First-principles data

| Compound | Space group | Case | Functional | Result | lab value |
|---|---|---|---|---|---|
| TiGeSi2N4O2 | P1, no. 1 | uniaxially strained by +1% along [010] | DFT-PBE | computed minimum direct band gap 2.660 eV | - |
| VHI | P63/mmc, no. 194 | 4 GPa | DFT-PBE | average DOS within approximately ±0.2 eV of the Fermi level 1.129 states/eV per atom; spin polarization near E_F 100 %; largest atomic spin magnetic moment 2.431 μ_B | - |
| Mo3Ta2HfC6 | Pm, no. 6 | - | DFT-PBEsol | unit-cell edge length a 5.409 Å; unit-cell parameter b 3.118 Å; unit-cell parameter c 7.650 Å; density 11.59 g/cm³; ⟨d_NN⟩ 2.168 Å; ∠(a, c) of the conventional cell 90.43 ° | - |
| PbSi9 | I-4, no. 82 | - | HSE06@PBE | computed E_g 1.03 eV | - |
| ZnSnO2 | Imma | - | DFT-r2SCAN | computed minimum direct band gap 2.177 eV | - |
| Ga2AlP3 | I-4m2 | on the lattice of Ga2AlAs3 | GLLB-SC | computed E_g 2.30 eV | - |
| B1 RbCl | - | 0.5 GPa | MS2 | average volume per atom 35.0 Å3/atom | RbCl (Fm-3m) at ambient pressure: volume 35.63 Å³/atom (diffraction) |
| CuAlAs2P2 | C2 | - | rVV10 | computed E_g 0.87 eV | - |
| MoPtNiAl3 | Amm2 | -2.4% uniaxial strain along [100] | DFT (LDA) | average DOS within approximately ±0.2 eV of the Fermi level 0.716 states/eV per atom | - |
| Mg2YbSb2 | P-3m1, no. 164 | - | DFT-PBEsol | unit-cell edge length a 4.626 Å; unit-cell parameter c 7.403 Å; density 5.631 g/cm³; ⟨d_NN⟩ 2.910 Å; min. Mg–1NN distance 2.837 Å; distance from magnesium to the furthest atom in its first coordination sphere 2.918 Å | a = 4.65, c = 7.54 Å (diffraction) |
| Sn4TaS10 | P-3m1, no. 164 | uniaxially strained by +0.8% along [1-100] | DFT-r2SCAN | computed E_g 0.00 eV | - |
| GeSSe | P3m1 | - | PET-OMat-S+D3(BJ) (machine-learned potential) | average volume per atom 21.3 Å3/atom | - |